compound	space group	case	method	remark	ω_max(Γ) [1/cm]	experimental value
Pt2ZrS2Se4	C2/m, no. 12	-	r²SCAN+rVV10	without LO-TO splitting	342	-
CdBe3S2Se2	R3m, no. 160	on the lattice of Be3ZnS2Se2	DFT (r2SCAN)	without LO-TO splitting	667	-
Pd3Si2	R-3m	-	hybrid DFT (HSE06)	without LO-TO splitting	385	-
BaSbO3	R-3	-0.75% biaxial strain in the (11-20) plane	HISS+SOC	without LO-TO splitting	701	unstrained BaSbO3 (breathing-distorted cubic perovskite, Fm-3m): highest zone-centre phonon = 672 cm⁻¹ (powder, Raman scattering)
ZrPd3Au2	Cmmm	-	MACE-MPA-0 (machine-learned potential)	without LO-TO splitting	180	-
InZnY2	P4/mmm, no. 123	-	DFT (PBEsol)	without LO-TO splitting	155	-
carbon tetrachloride	I-42m, no. 121	-	SevenNet-l3i5+D3(BJ) (machine-learned potential)	without LO-TO splitting	647	-
MgHgS2	Pmn21	-	SevenNet-l3i5 (machine-learned potential)	without LO-TO splitting	316	-
AlBAs2	R3m	-1% uniaxial strain along [1-100]	DFT (PBEsol)	without LO-TO splitting	632	-
InAl2N3	P3m1	+0.75% biaxial strain in the (10-10) plane	DFT (PBEsol)	without LO-TO splitting	806	-
Rh3Nb2Ti	P4/mmm, no. 123	-	SevenNet-l3i5 (machine-learned potential)	without LO-TO splitting	257	-
IrNiRu2Sr2As4	C222, no. 21	-3.6% biaxial strain in the (010) plane, other dimensions held	PET-OMat-S (machine-learned potential)	without LO-TO splitting	296	-
Zn3TeN4	I-42m, no. 121	-	hybrid DFT (HSE06)	without LO-TO splitting	718	-
Mo2TaS5Se	P3m1, no. 156	-	r²SCAN+D3(BJ)	without LO-TO splitting	458	-
LaAlSeS	Pm	-0.8% biaxial strain in the (001) plane	DFT (PBEsol)	without LO-TO splitting	319	-
PtTi3	P63/mmc, no. 194	-	PET-OMat-S (machine-learned potential)	without LO-TO splitting	281	-